First-principles data

Formula & Symmetry & Case & Functional & Remark & Result & experiment \\
\hline
rhombohedral LiSn$_2$As$_2$ & R$\bar{3}$m, no. 166 & - & RPBE & - & heat of formation -0.21 eV/atom & - \\
hexagonal lead hexaferrite & P6$_3$/mmc, no. 194 & - & PBE+U & - & spin moment per Fe atom 3.87 Bohr magnetons; spin moment per O atom 0.38 Bohr magnetons & - \\
manganese metasilicate clinopyroxene & - & - & B3LYP & - & theoretical minimum vertical gap between the valence and conduction bands 4.47 eV & - \\
Na2WO4 & Fd-3m & - & HSE06+D3 & - & ion-clamped dielectric constant 2.69 & - \\
orthorhombic tetraindium tritelluride & Pnnm, no. 58 & - & r²SCAN+rVV10 & - & heat of formation -0.38 eV/atom & formation enthalpy = -235.5 kJ/mol, or -0.3487 eV/atom (powder, 298.15 K, bomb calorimetry of the reaction with Te to InTe) \\
tetragonal terbium phosphate & - & - & RPBE, under hydrostatic pressure & - & bulk modulus 110 GPa & - \\
monoclinic cadmium metasilicate & - & - & PBE0 & - & theoretical minimum vertical gap between the valence and conduction bands 5.21 eV & band gap = 5.1 eV (powder, 10 K, synchrotron UV-VUV luminescence excitation edge) \\
NaBa2Cu3S5 & C2/m & - & revPBE+D3 & - & theoretical minimum vertical gap between the valence and conduction bands 0.76 eV & - \\
gallium antimonide & - & - & B3LYP & without LO-TO splitting & top zone-centre optical mode 213 cm^-1 & highest zone-centre phonon = 225.6 cm⁻¹ (zinc blende, Raman scattering) \\
orthorhombic lanthanum tritelluride & Cmcm, no. 63 & - & revTPSS & - & lattice parameter a 4.395 angstrom; b-axis lattice constant 26.544 angstrom; lattice parameter c 4.396 angstrom & a = 4.392, b = 26.245, c = 4.417 Å (powder XRD, on the paper's own axes) \\
tetragonal Fe$_2$Ge$_3$ & P$\bar{4}$c2, no. 116 & - & vdW-DF-cx & - & lattice parameter a 5.477 angstrom; lattice parameter c 8.870 angstrom & a = 5.599, c = 8.953 Å (single crystal, 298 K, single-crystal X-ray diffraction) \\
rock-salt niobium carbide & Fm$\bar{3}$m, no. 225 & - & OFR2 & - & longitudinal wave velocity v$_l$ 8.70 km/s; speed of sound (shear) 5.18 km/s; Θ$_D$ 760 K & Debye temperature = 637 K (NaCl type, 298 K, diffraction, X-ray Debye-Waller factors) \\
1T-PtS2 & P-3m1 & - & revPBE & it relaxed far from the starting structure; the highest polar mode's & TO phonon wavenumber at the Brillouin zone centre 314 cm^-1 & - \\
tetragonal CsPb$_2$Br$_5$ & - & - & PBE0 & - & theoretical minimum vertical gap between the valence and conduction bands 4.90 eV & - \\
orthorhombic calcium gallate & Pna2$_1$, no. 33 & - & r²SCANh & - & lattice parameter a 10.307 angstrom; b-axis lattice constant 7.717 angstrom; lattice parameter c 9.118 angstrom & a = 10.189, b = 7.725, c = 9.032 Å (diffraction, on the paper's own axes) \\
BiTaO4 & Pnna & - & r²SCAN0 & of the electrons alone, at long wavelengths & refractive index 2.18; birefringence magnitude 0.0452 & - \\
hexagonal Nb$_4$AlC$_3$ & P6$_3$/mmc, no. 194 & - & r²SCAN+rVV10 & - & elastic constant C$_{33}$ 367 GPa; elastic constant C$_{44}$ 171 GPa; elastic constant C$_{66}$ 158 GPa & - \\
rock-salt thorium monocarbide & - & - & B3LYP & - & heat of formation -0.46 eV/atom & formation enthalpy = -123.8 kJ/mol (298 K, standard enthalpy of formation) \\
cementite (iron carbide) & - & - & B3LYP & - & heat of formation 0.28 eV/atom & formation enthalpy = 0.0542 eV/atom (298 K) \\
rock-salt lead telluride & Fm$\bar{3}$m, no. 225 & - & PBE0 & negative for an imaginary frequency, though too near zero to be told from a real one & TO phonon wavenumber at the Brillouin zone centre -13.8 cm^-1 & zone-centre TO phonon = 32 cm⁻¹ \\
cubic Ru$_2$TiSi & Fm$\bar{3}$m, no. 225 & - & BLYP & - & heat of formation -0.73 eV/atom & - \\
zinc-blende boron phosphide & F$\bar{4}$3m, no. 216 & - & HSEsol & - & TO phonon wavenumber at the Brillouin zone centre 850 cm^-1 & zone-centre TO phonon = 799 cm⁻¹ (zincblende) \\
cristobalite-type boron phosphate & - & using the r²SCAN-relaxed structure & QSGW & - & theoretical electronic band gap 12.78 eV & - \\
Cu2ZnSnSe4 & I-42m & - & LAK & - & heat of formation -0.50 eV/atom & Cu2ZnSnSe4 (I-4): formation enthalpy = -391.91 kJ/mol (298 K, calorimetry from elements) \\
cubic europium iron garnet & Ia$\bar{3}$d, no. 230 & - & r²SCAN+U & - & lattice parameter a 12.519 angstrom & a = 12.498 Å (garnet) \\
monazite lanthanum phosphate & - & using the r²SCAN-relaxed structure & r²SCANh & - & theoretical minimum vertical gap between the valence and conduction bands 6.87 eV & band gap = 8.7 eV \\
cubic magnesium stannide & - & - & rVV10 & - & heat of formation -0.17 eV/atom & formation enthalpy = -80.5 kJ/mol (CaF2 type (C1), 298 K) \\
KTiO(AsO4) & Pna21 & - & RPBE & - & volume 15.8 A^3/atom & volume = 14.57 Å³/atom (diffraction) \\
monoclinic Cu2GeS3 & Cc & - & AM05 & - & bulk modulus 82 GPa & - \\
monoclinic GaTe & C2/m & - & r²SCAN0 & of the electrons alone, at long wavelengths & refractive index 2.64; birefringence magnitude 0.521 & - \\
antifluorite sodium selenide & Fm$\bar{3}$m, no. 225 & - & r2SCAN & - & lattice parameter a 6.781 angstrom & a = 6.81 Å (fluorite, X-ray diffraction) \\
rock-salt dysprosium arsenide & - & - & vdW-DF2 & - & volume 26.4 A^3/atom & volume = 24.14 Å³/atom (diffraction) \\